Computed values

Task: estimate the r2SCAN+D3(BJ) result for the (10-10) facet of Nb2Cu3Al (P6_3/mmc) (4.3 Å thick film) (remark: doubtful: a missing or small moment may come from starting with too little spin, or none).
Answer: max. atomic spin moment ms 0.000 Bohr magnetons

Q: What does r²SCAN give for the (010) facet of GdSeO3Cl (Pnma) (10.5 Å thick film)?
A: The max. atomic spin moment ms is 6.915 Bohr magnetons.

Q: What does HSE give for a (111) film of Cs2MnBr6 (about 12 Å thick (on the ordered crystal's own axes), with Rb for the outermost Cs)?
A: The max. atomic spin moment ms is 3.481 Bohr magnetons.

Task: estimate the GGA-PBEsol result for As substituting for Ag in delafossite AgAlO2 (R-3m) (1 in 7) (remark: doubtful: differences from other cells or methods may come from unequal k-meshes, smearings or other settings).
Answer: max. atomic spin moment ms 0.086 Bohr magnetons

Task: estimate the HSE result for the (10-10) facet of MnNiSe2 (P-3m1) (9.4 Å thick film) (remark: doubtful).
Answer: max. atomic spin moment ms 4.429 Bohr magnetons

Task: estimate the r²SCAN result for Ni2Mo3O8 (P6_3mc).
Answer: max. atomic spin moment ms 1.666 Bohr magnetons
Experimentally, Ni2Mo3O8 (P63mc) has an ordered moment of 1.1 μB (hexagonal, polar honeycomb M2Mo3O8 type, single crystal, for Ni, 2 K, single-crystal neutron diffraction).

Task: estimate the sX-LDA result for a neutral C vacancy (site 1 of 2) in C3N (Cmmm) (32-atom cell) (remark: doubtful: differences from other cells or methods may come from unequal k-meshes, smearings or other settings).
Answer: max. atomic spin moment ms 0.696 Bohr magnetons

Q: What does LDA+U give for Fe2P2O7 (C2/m)?
A: The max. atomic spin moment ms is 3.734 Bohr magnetons.

Q: What does EV93 give for NpSeO5 (P2_1/m)?
A: The max. atomic spin moment ms is 1.140 Bohr magnetons.

Q: What does GGA-PBEsol give for a (10-10)-oriented film of RbVBr3 (around 13 angstroms thick, outermost rubidium swapped out for cesium)?
A: The max. atomic spin moment ms is 2.589 Bohr magnetons.

Task: estimate the LAK result for Si substituting for Se in Bi2O2Se (I4/mmm) (1 in 5) (remark: doubtful: differences from other cells or methods may come from unequal k-meshes, smearings or other settings).
Answer: max. atomic spin moment ms 0.375 Bohr magnetons

Task: estimate the PBE0 result for Cs4CdFeF8 (Cmmm).
Answer: max. atomic spin moment ms 3.729 Bohr magnetons

Q: What does GGA-PBEsol give for the (100) facet of UNCl (P4/nmm) (15.3 Å thick film)?
A: The max. atomic spin moment ms is 1.593 Bohr magnetons.

Q: What does HLE16 give for RaMnTeO6 (P312)?
A: The max. atomic spin moment ms is 3.435 Bohr magnetons.

Task: estimate the HSE12s result for copper-site nickel in tetragonal SrCuO2 (substitution level 1/8).
Answer: max. atomic spin moment ms 0.762 Bohr magnetons

Q: What does r2SCAN+SOC give for hexagonal Gd2O3 (remark: doubtful)?
A: The max. atomic spin moment ms is 6.729 Bohr magnetons and the maximum absolute local orbital moment is 0.005 Bohr magnetons.

Q: What does OFR2 give for niobium-site vanadium in Rb2NbCl6 (Fm-3m) (substitution level 1/4)?
A: The max. atomic spin moment ms is 1.881 Bohr magnetons.

Q: What does GGA-PBEsol give for the (001) facet of ZnVO3 (Pnma) (7.5 Å thick film)?
A: The max. atomic spin moment ms is 1.332 Bohr magnetons.

Q: What does r²SCAN give for the (100) facet of ReCr2O6 (P4_2/mnm) (6.7 Å thick film)?
A: The max. atomic spin moment ms is 2.524 Bohr magnetons.

Q: What does BEEF-vdW give for LiCrGe2O6 (C2/c)?
A: The max. atomic spin moment ms is 2.784 Bohr magnetons.
Measurements on LiCrGe2O6 (P21/c) find an ordered moment of 2.33 μB (for Cr).

Q: What does PBEsol+SOC give for CeAgCd2 (Fm-3m)?
A: The max. atomic spin moment ms is 0.597 Bohr magnetons and the maximum absolute local orbital moment is 0.687 Bohr magnetons.

Q: What does r²SCAN give for Tl2MnSnCl6 (R-3) (remark: not the ground state)?
A: The max. atomic spin moment ms is 4.539 Bohr magnetons.

Task: estimate the PBEsol+U result for Rb3Mn2Br7 (I4/mmm) (remark: not the ground state).
Answer: max. atomic spin moment ms 4.639 Bohr magnetons

Q: What does HSE give for neutral manganese on the tin site in Zr6MnSn2 (P-62m) (calculated in a cell of 27 atoms)?
A: The max. atomic spin moment ms is 4.439 Bohr magnetons.

Task: estimate the r²SCAN result for the (100) facet of Fe2CoNi3 (Cmmm) (5.2 Å thick film).
Answer: max. atomic spin moment ms 3.271 Bohr magnetons

Q: What does vdW-DF-cx give for MoOCl3 (C2)?
A: The max. atomic spin moment ms is 0.728 Bohr magnetons.

Q: What does rVV10 give for a two-dimensional crystal of NpI3 (Cmcm) (1 ML)?
A: The max. atomic spin moment ms is 3.846 Bohr magnetons.

Task: estimate the HISS result for PuI3 (Cmcm).
Answer: max. atomic spin moment ms 4.912 Bohr magnetons

Q: What does GGA-PBEsol give for NbMoCo4 (P-3m1) (remark: doubtful)?
A: The max. atomic spin moment ms is 0.203 Bohr magnetons.

Task: estimate the GAM result for copper-site rhodium in delafossite YCuO2 (R-3m) (25% Rh doping) (remark: doubtful: differences from other cells or methods may come from unequal k-meshes, smearings or other settings).
Answer: max. atomic spin moment ms 1.601 Bohr magnetons

Task: estimate the GGA-PBEsol result for the (010) facet of AgTl2CrCl6 (C2/m) (10.3 Å thick film).
Answer: max. atomic spin moment ms 2.701 Bohr magnetons

Q: What does r²SCAN give for a neutral W-on-Ti antisite in WTi2VO8 (Cmmm) (24-atom cell) (remark: not the ground state)?
A: The max. atomic spin moment ms is 1.879 Bohr magnetons.